MnBr2 [P-3m1] by LAK → formation energy -1.28 eV per atom [experimental value: formation enthalpy = -96 kcal/mol (298 K)]
Mn5Si3-type Y5Si3 by r2SCANh → formation energy -0.80 eV per atom
TiNiSb [F-43m] by optB88-vdW → formation energy -0.49 eV per atom
Cs3Bi2Br9 [P-3m1] by BEEF-vdW → formation energy -1.33 eV per atom
ScAu2 [I4/mmm] by PET-MAD (a learned potential that was trained on r2SCAN), at its own relaxed structure and not DFT's → formation energy -0.86 eV per atom [experimental value: formation enthalpy = -250.2 kJ/mol (high-temperature direct synthesis calorimetry)]
nine-layer rhombohedral BaRuO3 by revTPSS → formation energy -1.85 eV per atom
SrIn2O4 [Pnma] by DFT (PBE) → formation energy -1.94 eV per atom
CsCl-type ZrRu by vdW-DF-cx → formation energy -0.65 eV per atom [experimental value: formation enthalpy = -150 kJ/mol, or -0.79 eV/atom (calorimetry)]
marcasite-type RuAs2 [Pnnm] by AM05 → formation energy -0.42 eV per atom
LuNiSi3 [Cmmm] by revPBE → formation energy -0.62 eV per atom
KB3O5 [P21/c] by revPBE → formation energy -2.31 eV per atom [experimental value: K2B6O10 (phase not stated): formation enthalpy = -1107.4 kcal/mol (polycrystal, 298 K, solution calorimetry)]
K4Si23 clathrate by DFT (PBEsol) → formation energy -0.06 eV per atom
C15 PrPt2 by DFT (PBEsol) → formation energy -1.01 eV per atom
KSb [P21/c] by LAK → formation energy -0.56 eV per atom [experimental value: formation enthalpy = -82.42 kJ/mol (298.15 K, National Bureau of Standards selected value)]
Tl2Cd2(SO4)3 [P213] by r2SCAN+rVV10, corrected for spin-orbit coupling → formation energy -1.50 eV per atom
ZrSe3 [P21/m] by DFT (PBE) → formation energy -1.07 eV per atom
YGa2 [P6/mmm] by BEEF-vdW → formation energy -0.62 eV per atom [experimental value: formation enthalpy = -204.3 kJ/mol (powder, high-temperature direct synthesis calorimetry)]
Tl2TeBr6 [P4/mnc] by LAK → formation energy -0.74 eV per atom
chalcopyrite CdSnAs2 by r2SCAN+D4 → formation energy -0.19 eV per atom [experimental value: formation enthalpy = -60.7 kJ/mol, or -0.157 eV/atom]
rock-salt YN [Fm-3m] by r2SCAN+rVV10 → formation energy -2.04 eV per atom [experimental value: formation enthalpy = -71.5 kcal/mol (fcc, 298 K)]
PdSe [P42/mbc] by revPBE → formation energy -0.29 eV per atom
L12 ScAl3 [Pm-3m] by vdW-DF3-opt2 → formation energy -0.48 eV per atom [experimental value: formation enthalpy = -174 kJ/mol (L12 ordered cubic, 300 K)]
LiNb3O8 [P21/c] by HSE06+D3 → formation energy -2.69 eV per atom
tetragonal TlSe by DFT (PBE) → formation energy -0.27 eV per atom [experimental value: formation enthalpy = -61.1 kJ/mol (tetragonal, 298 K)]
RbAuCl4 [C2/c] by DFT (r2SCAN) → formation energy -1.14 eV per atom [experimental value: formation enthalpy = -614 kJ/mol, or -1.06 eV/atom (isoperibol solution calorimetry)]
CdSc2S4 [Fd-3m] by rev-vdW-DF2 → formation energy -1.66 eV per atom
B1 RbF by RPBE → formation energy -2.57 eV per atom [experimental value: formation enthalpy = -554 kJ/mol (cubic, 298 K)]
B1 GdN by RPBE → formation energy -1.39 eV per atom [experimental value: formation enthalpy = -331 kJ/mol (rock salt)]
CoB [Pnma] by DFT (r2SCAN) → formation energy -0.28 eV per atom
orthorhombic LaFeO3 [Pnma] by optB88-vdW → formation energy -2.68 eV per atom [experimental value: formation enthalpy = -1351 kJ/mol (compiled experimental thermochemistry)]
LaB6 [Pm-3m] by r2SCAN+rVV10 → formation energy -0.63 eV per atom [experimental value: formation enthalpy = -400.4 kJ/mol (298 K, solution calorimetry in Pt)]
rock-salt MgS [Fm-3m] by revPBE → formation energy -1.38 eV per atom [experimental value: formation enthalpy = -346 kJ/mol (298.15 K)]